Computed values

r2SCAN+rVV10 predicts that PtS2Cl6 [P-1] has a V/N of 24.7 Å³/atom.

DFT-r2SCAN predicts that FrMn5Se8 [C2/m] has a V/N of 23.4 Å³/atom.

DFT-r2SCAN predicts that NiIr3Ge4 [Pm] has a V/N of 15.1 Å³/atom.

DFT-r2SCAN predicts that Pd12Au6In [R-3] has a V/N of 15.9 Å³/atom.

DFT-r2SCAN predicts that Ca2Rh3 [Cmce] has a V/N of 20.3 Å³/atom.

DFT-r2SCAN gives Mg2TiAl5 [I4/mmm] a V/N of 17.0 Å³/atom.

r2SCAN+U+rVV10 gives CuSeO3 (cupric selenite) [C2/m] a V/N of 13.8 Å³/atom. Measurements on CuSeO3 (P-1) find a volume of 13.20 Å³/atom (diffraction).

r2SCAN+rVV10 predicts that SrCa2PuSe4 [P2/m] has a V/N of 27.0 Å³/atom.

DFT-r2SCAN gives Hf2MnAl3 [R-3m] a V/N of 16.9 Å³/atom.

DFT-r2SCAN gives Ac3Cu2RuO9 [C2/m] a V/N of 12.7 Å³/atom.

DFT-r2SCAN predicts that La3PdCu3 [Imm2] has a V/N of 23.9 Å³/atom.

DFT-r2SCAN gives Hf5O2N5 [C2/m] a V/N of 11.6 Å³/atom.

r2SCAN+U predicts that MnNbO4 [P2/c] has a V/N of 11.0 Å³/atom.

r2SCAN+rVV10 predicts that K2TlNpSe4 [P2/m] has a V/N of 29.7 Å³/atom.

r2SCAN+U predicts that K4MnF6 [R-3c] has a V/N of 17.0 Å³/atom.

DFT-r2SCAN predicts that Tl2FePd3S6 [P-3m1] has a V/N of 21.2 Å³/atom.

DFT-r2SCAN gives Zr8MoSn2 [Immm] a V/N of 22.3 Å³/atom.

r2SCAN+rVV10 gives SiP [R-3m] a V/N of 20.5 Å³/atom. In experiments on SiP (Cmc21), the volume is 20.64 Å³/atom (293 K, diffraction).

DFT-r2SCAN gives HfZr2Ni3PdAs4 [Pm] a V/N of 16.5 Å³/atom.

DFT-r2SCAN gives Ag3ZnF8 [Cm] a V/N of 16.4 Å³/atom.

DFT-r2SCAN gives NaLiO [P4/nmm] a V/N of 9.9 Å³/atom.

DFT-r2SCAN gives SrAl3 [P6_3/mmc] a V/N of 24.3 Å³/atom.

DFT-r2SCAN gives Hf7Co2Sn2 [Imm2] a V/N of 20.4 Å³/atom.

DFT-r2SCAN predicts that Dy5Mg24 [I-43m] has a V/N of 24.4 Å³/atom.